crystal	symmetry	measured	theory	bulk modulus [GPa]
DyGaO3	Pnma, no. 62	-	r2SCAN	205
HfTi5N5	Cm	-	r2SCAN	241
Ba4SiAs4	P-43n, no. 218	-	r²SCAN+rVV10	42
orthorhombic perovskite LaGaO3	-	bulk modulus = 165 GPa (second-order Birch-Murnaghan fit to published V-P data)	r2SCAN	180
Pt3Te2	Cmcm, no. 63	-	r²SCAN+rVV10	130
Na13Cd2	P-1, no. 2	-	r²SCAN+rVV10	10
Ag2InGaTe4	I-4	-	r²SCAN+rVV10	47
Cs5AgTi6Se27	P31c, no. 159	-	r²SCAN+rVV10	21
MgTi4N5	C2/m, no. 12	-	r2SCAN	266
Sc2Ti2O7	C2/m, no. 12	-	r²SCAN+U+rVV10	146
La3ZnSn2	Cmcm, no. 63	-	r²SCAN+rVV10	55
MgNi2Sn2	P-3m1, no. 164	-	r2SCAN	101